DFT results

- Zn3Pt3La2 (Amm2): LDA volume 19.1 Å³ per atom
- Ni3In (P63/mmc), +4.5% biaxial strain in the (0001) plane: CHGNet 0.3.0 (machine-learned potential) volume 13.5 Å³ per atom
- GaMo2C (C2/m): MACE-MPA-0 (machine-learned potential) volume 13.4 Å³ per atom
- Ga3In3P2Sb3As (P1): GGA-PBEsol volume 27.3 Å³ per atom
- La4GeAsTe2 (P2/m), +1% biaxial strain in the (010) plane: GGA-PBEsol volume 31.3 Å³ per atom
- InCo3Y3 (Cmcm): r²SCAN volume 20.4 Å³ per atom
- Zn10SeSTe8 (C222): GGA-PBEsol volume 26.4 Å³ per atom
- ordered Ba0.5Sr0.5PtSn3 (Amm2): r²SCAN+SOC volume 26.7 Å³ per atom
- niobium ditelluride (P-6m2), -2% uniaxial strain along [1-100]: HSE06+D3(BJ) volume 23.7 Å³ per atom [experiment: unstrained NbTe2 (C2/m): volume = 26.20 Å³/atom (diffraction)]
- Au2LuLaO6 (R32): BEEF-vdW volume 14.0 Å³ per atom
- Pb2Ge3C (Cm): vdW-DF3-opt2 volume 24.1 Å³ per atom
- Ni9Co2Cr (P4/mmm): MACE-MPA-0 (machine-learned potential) volume 11.1 Å³ per atom
- cubic Laves phase Co2Y (Fd-3m): GGA-PBEsol volume 14.6 Å³ per atom [experiment: volume = 15.65 Å³/atom (diffraction)]
- Sr6CSeCl6 (P4/mmm): GAM volume 31.1 Å³ per atom
- C5N4 (R3c), at 3 GPa: PET-OMat-S+D3(BJ) (machine-learned potential) volume 12.0 Å³ per atom
- ordered Cs0.5K0.5CaSb (P4mm): HSE06 volume 41.8 Å³ per atom
- Al2O3 (Pna21): GGA-PBEsol volume 9.0 Å³ per atom [experiment: volume = 9.03 Å³/atom (diffraction)]
- LaSiO (R-3m): GGA-PBEsol volume 19.6 Å³ per atom
- ZnSnPbSe3 (I4mm): HSEsol+SOC volume 25.1 Å³ per atom
- α-Fe2O3 (R-3c): r²SCAN volume 10.3 Å³ per atom [experiment: volume = 10.06 Å³/atom (diffraction)]
- Ta2Nb2VN5 (P-6m2): GGA-PBEsol volume 10.2 Å³ per atom
- Ga2Au2LuMg2 (R-3m): PET-OMat-S (machine-learned potential) volume 19.7 Å³ per atom
- A15 Cr3Pt (Pm-3n): r²SCAN+rVV10 (remark: doubtful: a missing or small moment may come from starting with too little spin, or none) volume 12.4 Å³ per atom [experiment: volume = 13.08 Å³/atom (diffraction)]
- tantalum (Pm-3n): r²SCAN volume 18.5 Å³ per atom [experiment: Ta (P-421m): volume = 18.34 Å³/atom (diffraction)]
- ordered W0.6Mo0.4 (Fmmm): r²SCAN volume 15.9 Å³ per atom
- CaGeS2O8 (R-3m): MACE-MPA-0 (machine-learned potential) volume 12.8 Å³ per atom
- AlGaCo (P42/mmc): SevenNet-l3i5 (machine-learned potential) volume 14.8 Å³ per atom
- NbMoTe4 (Amm2), -0.8% uniaxial strain along [100]: rev-vdW-DF2 volume 25.9 Å³ per atom
- B5Al3PSb7 (Pmm2): GGA-PBEsol volume 20.9 Å³ per atom
- tin diselenide (R-3m): rev-vdW-DF2 volume 26.9 Å³ per atom [experiment: SnSe2 (P-3m1): volume = 25.74 Å³/atom (diffraction)]
- MnNa3O4 (I-42m): r²SCAN volume 13.4 Å³ per atom
- V2CSb (P63/mmc), +3% biaxial strain in the (0001) plane: r²SCAN volume 14.0 Å³ per atom